Computed values

When AgZn3InS5 [P1] (at 1 GPa) is calculated with r2SCAN meta-GGA, the volume is 21 Å³ per atom. We ran EAM (force field) on tetragonal AlMo7 [#123] and found that its volume is 16 Å³ per atom. We ran r2SCAN+rVV10 on orthorhombic Sb2Se3 and found that its volume is 28 Å³ per atom. In experiments on Sb2Se3 (Pnma), the volume is 27.09 Å³/atom (diffraction). We ran HSEsol on ScZrN [P-6m2] (+1.5% biaxial strain in the (11-20) plane) and found that its volume is 16 Å³ per atom. When orthorhombic Ta5Al [#65] is calculated with MS-PBEl, the volume is 17 Å³ per atom. When monoclinic Al4PAs3 [#6] is calculated with PET-OMAD-S (machine-learned potential), the volume is 22 Å³ per atom. We ran PET-OMAD-S (machine-learned potential) on Zr3Ti3Zn2Si [P-62m] and found that its volume is 18 Å³ per atom. We ran DFT (PBEsol) on rhombohedral PtZnF6 [#148] and found that its volume is 12 Å³ per atom. Experimentally, it has a volume of 12.37 Å³/atom (diffraction). We ran DFT (PBEsol) on trigonal SrFe2Sb2 [#164] and found that its volume is 23 Å³ per atom. When trigonal TiNb3C2P2 [#156] is calculated with DFT (PBEsol), the volume is 13 Å³ per atom. When trigonal LiRuF6 [#149] (+3% isotropic strain within the (11-20) plane) is calculated with DFT (PBEsol), the volume is 13 Å³ per atom. When monoclinic CoAs2 [#14] (-0.5% [010] uniaxial strain) is calculated with r2SCAN meta-GGA, the volume is 15 Å³ per atom. In the lab, unstrained CoAs2 (P21/c) shows a volume of 15.42 Å³/atom (diffraction). We ran optB88-vdW on trigonal NiCu3Ag2 [#164] and found that its volume is 14 Å³ per atom. We ran r2SCAN+D3(BJ)-ATM on tetragonal CdSnZn2Te4 [#82] (+0.75% [001] uniaxial strain) and found that its volume is 34 Å³ per atom. When tetragonal Al4AsS3 [#139] is calculated with DFT-LDA, the volume is 17 Å³ per atom. We ran HSE06 hybrid DFT on tetragonal Na2MnSnS4 [#82] and found that its volume is 26 Å³ per atom.